Calculated properties

Calculations on Ni₃Fe₂Te₂O₁₂ (space group C2) with DFT-r2SCAN yield a maximum atomic magnetic moment μ_max of 3.85 μB, a saturation magnetic polarisation Js of 0.00 T and an E(lowest non-FM order) − E(FM) of -53 meV per magnetic atom.
With DFT-r2SCAN, we obtain for Na₄FeO₃ (space group Cm) a formation energy per atom of -1.41 eV per atom. In the lab, Na4FeO3 (Cc) shows a formation enthalpy of -1.563 eV/atom (298 K, acid solution calorimetry).